Calculated properties

CaF2-type CoSi₂, (111)-oriented surface, 9.2 Å film by DFT (LDA) -> mean nearest-neighbour distance 2.277 Å, height difference between the highest and lowest nuclei in the film 7.567 Å, shortest interatomic distance d_min 2.263 Å
BaLi₂GeS₄ [I4̄2m], (100)-oriented surface, 6.7 Å film by DFT-PBE -> electron affinity 3.5 eV
TiNbGeSi₃ [C2], (100)-oriented surface, 8.4 Å film by DFT-PBEsol -> surface energy per unit area 2.0 J m⁻²
In₃PAsSb [Cm], (010)-oriented surface, 4.4 Å film by hybrid DFT (HSE06) -> calculated Eg (direct) 2.248 eV
ordered Mg₀.₅Cd₀.₅Se [R3m], Cd_Mg× center, 28-atom cell, from the pure elements by DFT (LDA) (remark: doubtful: it includes the strain energy of another functional's geometry) -> energy of formation 1.3 eV
CoCuSi₂ [Pmn2₁], (010)-oriented surface, 10.4 Å film by MACE-MPA-0 (machine-learned potential) -> surface energy per unit area 1.7 J m⁻²
NbW₂Mo₃ [Cmm2] by PET-OMat-S (machine-learned potential) -> incompressibility 250 GPa
Li₂AgNbS₄ [P4̄2m], Br_S center, 12.5% Br by DFT-PBEsol -> total spin magnetic moment of the cell 1 μ_B, highest spin magnetic moment among all atomic sites 0.431 μ_B
ordered Al₀.₂₅Ga₀.₇₅Sb [P4̄3m], Sn_Ga center, 1 in 12 by MACE-MPA-0 (machine-learned potential) -> substitution energy 0.5 eV
MnCo [P6̄m2], (112̄0)-oriented surface, 6.1 Å film by SevenNet-l3i5 (machine-learned potential) -> surface energy per unit area 2.9 J m⁻²
Au₂O₃ [Fdd2], (010)-oriented surface, 12.8 Å film by HSE06@PBE -> valence band maximum below the vacuum level 7.5 eV
beta-Sn [I41/amd], (001) surface, 4.0 Å film by LDA (VWN) (remark: doubtful) -> density of states N(E) averaged over approximately EF ± 0.2 eV 0.656 states/eV per atom
MoCrSiGe [P2₁], (001)-oriented surface, 9.7 Å film by MACE-MPA-0 (machine-learned potential) -> surface energy per unit area 2.5 J m⁻²
Pd₂Pt₂Si₃Ge [Pm] by DFT (LDA) -> density of states N(E) averaged over approximately EF ± 0.4 eV 0.262 states/eV per atom, ΔH_mix relative to PdPtGe₂ (Pmc21) and PdPtSi₂ (Pmc21) -0.339 meV atom⁻¹
beta-Co, (001)-oriented surface, 19.1 Å film by EAM (force field) -> surface energy per unit area 2.5 J m⁻²; vs expt.: Co (Fm-3m): mean surface energy = 1.95 J/m² (solid at melting point)
Ta2O5 [C2/m], P substituting for O (site 1 of 3), 5% P by PBE0@PBE (remark: doubtful) -> calculated maximum gap around the Fermi energy 2.196 eV; vs expt.: undoped Ta2O5 (phase not stated): band gap = 3.9 eV
GaSnTe₂ [P4/mmm], V_Ga× center, 32-atom cell by DFT (LDA) -> density of states N(E) averaged over approximately EF ± 0.4 eV 0.472 states/eV per atom
Cd8Se7Te [P1], neutral Cd vacancy (site 7 of 8), 32-atom cell by DFT-PBE (remark: doubtful) -> total spin magnetic moment of the cell 0.350 μ_B, highest spin magnetic moment among all atomic sites 0.049 μ_B
Ge3C [R3m] by DFT-PBE -> density of states N(E) averaged over approximately EF ± 0.4 eV 0.157 states/eV per atom
Hf₆ZrInN₈ [I4/mmm], V_Hf× center, 32-atom cell, from the pure elements by MACE-MPA-0 (machine-learned potential) -> energy of formation 2.2 eV
delta-MoN [P63mc], F substituting for N (site 2 of 2), 1 in 16 by DFT-PBEsol -> a 5.687 Å, lattice constant c 5.679 Å, mean distance between the dopant and its 6 nearest neighbours 2.344 Å, ΔV/V (per-atom volumes) 1.372 %
In2SbAs [P-4m2], (100) surface, 6.8 Å film by optB88-vdW -> calculated Eg (direct) 0.523 eV; vs expt.: InAs0.50Sb0.50 (alloy, zinc blende, F-43m): band gap = 0.11 eV (film, 5 K, magneto-infrared transmission)
c-BN, (110)-oriented surface, 5.1 Å film by DFT (r2SCAN) -> valence band maximum below the vacuum level 6.8 eV
CdHgZnTe3 [Imm2], (010) surface, 9.0 Å film by WC (remark: doubtful: it includes the strain energy of another functional's geometry) -> surface energy per unit area 0.3 J m⁻²
FeCoB₂ [I4̄m2] by DFT-PBEsol -> a 2.909 Å, lattice constant c 14.56 Å
ScAgSn [P31m], V_Sn× center (next to 6 Ag and 3 Sc), 27-atom cell, from the pure elements by DFT (r2SCAN) -> energy of formation 1.6 eV
Si₃C [P4̄m2], V_Si× center (next to 4 Si), 32-atom cell, Si-rich by PET-OMat-S (machine-learned potential) -> energy of formation -0.5 eV
SiP [C2/m], 2D sheet, 1 layer by rVV10 -> electron affinity 4.0 eV
ordered NbS₁.₅Te₀.₅ [Pmn2₁], 2D sheet, 1 layer by PBE+D3(BJ) -> density of states N(E) averaged over approximately EF ± 0.2 eV 0.791 states/eV per atom
karrooite (MgTi₂O₅), (001)-oriented surface, 5.1 Å film by vdW-DF2 (remark: doubtful: it includes the strain energy of another functional's geometry) -> surface energy per unit area 1.2 J m⁻²
cotunnite-type PbF₂ by r2SCAN+rVV10 -> calculated Eg 4.7 eV; vs expt.: PbF2 (CaF2 type, Fm-3m): band gap = 5.0 eV (approximate)
Ta₃Nb₂Si₂C₃ [Imm2] by DFT-PBEsol -> formation enthalpy -0.2 eV/atom